| compound | space group | system | method | remark | result | experiment |
|---|---|---|---|---|---|---|
| Cu₃AuBr₄ | I4/mmm | - | GGA-PBE | doubtful | D(E) averaged from about 0.2 eV below to about 0.2 eV above E_F 0.227 states/eV per atom | - |
| α-Zr₂N₂S | - | +1.2% equibiaxial strain in (112̄0) | HSE06@PBE | - | theoretical minimum vertical band gap 2.822 eV | - |
| CoPtNi₂Si₄ | P2₁/m | - | GGA-PBE | - | minimum distance from Co to its nearest neighbors 2.301 Å; maximum first-shell Co–neighbour separation r_max 2.829 Å | - |
| cubic cesium lead bromide | - | +2% uniaxial deformation along [110] | CHGNet 0.3.0 (machine-learned potential) | - | atomic volume 43.9 Å³ per atom | unstrained CsPbBr3 (Pm-3m): volume = 40.45 Å³/atom (diffraction) |
| TiReSe₄ | P6̄m2 | - | PBE+D3(BJ) | - | D(E) averaged from about 0.2 eV below to about 0.2 eV above E_F 0.636 states/eV per atom; spin polarisation near the Fermi level 30.28 %; largest on-site spin moment 0.396 μ_B | - |
| TaWCN | R3m | - | PET-MAD-S 1.6 (machine-learned potential) | - | Hill shear modulus 91.86 GPa; Hill Young's modulus E_H 249.0 GPa; elastic tensor component C11 416.8 GPa; elastic tensor component C12 226.3 GPa; elastic tensor component C13 217.3 GPa; elastic tensor component C33 422.3 GPa | - |
| hafnium oxide | P4₂/nmc | - | PET-OMat-S+D3(BJ) (machine-learned potential) | - | B_0 186 GPa | HfO2 (PbCl2 type, Pnma): bulk modulus = 340 GPa |
| SnWO₅ | Pmc2₁ | +0.8% equibiaxial strain in (100) | GGA-PBE | doubtful | directional harmonic mean hole mass ⟨1/m_h*⟩⁻¹ 3.944 m_0 | - |